r2SCAN+D3(BJ) gives BiS₂ (bismuth disulfide) (No. 12) (uniaxial strain ε = -0.8% along [001]) a distance from Bi to its farthest first-shell neighbor of 3.399 Å and an average transverse strain of 0.112 %. MS-B86bl gives Mn3CuAl4 (Pmmm) (-2.4% biaxial strain in the (001) plane) a D(E) averaged from about 0.2 eV below to about 0.2 eV above EF of 0.646 states/eV per atom, a degree of spin polarisation around EF of -34.81 % and a largest local magnetic moment (spin contribution) of 2.084 Bohr magnetons. r2SCAN+SOC gives Zn₄AuBa₅ (No. 123) a D(E) averaged from about 0.2 eV below to about 0.2 eV above EF of 0.847 states/eV per atom. DFT (PBEsol) predicts that AuPdV (No. 47) (uniaxial strain ε = +1% along [001]) has a V/N of 14.7 Å³/atom. DFT (r2SCAN) gives Ti3Fe4Ga (P4/mmm) (+1.5% biaxial strain in the (001) plane) an out-of-plane strain normal to (001) of -0.828 %. BEEF-vdW predicts that Ni₃Co₃Ge₂Si₄ (No. 6) (at 16 GPa) has a V/N of 11.1 Å³/atom. rMS-RPBEl predicts that PdCaP (No. 194) ((101̄0) plane strained biaxially by -2%) has a V/N of 19.9 Å³/atom. optB88-vdW gives C₂H₆Br₅SeTa (No. 36) ((100) plane strained biaxially by +0.8%) (remark: doubtful) a CBM effective mass of 3.95 m_0. r2SCAN+SOC predicts that Heusler Co2MnGa (Fm-3m) has a net magnetization of 1.11 μ_B/atom. In experiments on it, the saturation moment per atom is 1.018 μB (single crystal, 5 K, SQUID magnetometry). DFT (r2SCAN) gives FeCr₂S₄ (iron chromium sulfide) (No. 227) (uniaxial strain ε = +1% along [001]) a D(E) averaged from about 0.4 eV below to about 0.4 eV above EF of 0.361 states/eV per atom, a degree of spin polarisation around EF of 96.30 % and a largest local magnetic moment (spin contribution) of 3.209 Bohr magnetons. Experimentally, FeCr2S4 (Fd-3m) has an ordered moment of 3.69 μB (for Fe, at 4 K, by neutron diffraction, on a powder). r2SCAN+D3(BJ) predicts that C₁₀F₈ (No. 14) (uniaxial strain ε = +0.8% along [010]) has a theoretical energy band gap of 3.26 eV. AM05 gives FeGe₂ (iron digermanide) (No. 123) (NSP calculation) (remark: doubtful: it includes the strain energy of another functional's geometry) an energy difference E − E(FM start) of 0.95 meV per Fe atom. r2SCAN+D3(BJ) gives C₈H₉ClN₂O₃ (No. 2) (remark: doubtful) a direction-averaged hole mass mh (harmonic mean) of 4.096 m_0. DFT (PBEsol) predicts that Cs2CrClBr5 (I4mm) has a theoretical energy band gap of 0.00 eV. PET-OMAD-S (machine-learned potential) gives Mg₃Cd₃S₂Se₄ (No. 156) (uniaxial strain ε = -2% along [112̄0]) an energy relative to the unstrained structure of 1.346 meV atom⁻¹ and an applied uniaxial stress (σ > 0 for tension) of -0.839 GPa. AM05 gives InFeLa₂ (No. 123) a net magnetization of 0.28 μ_B/atom.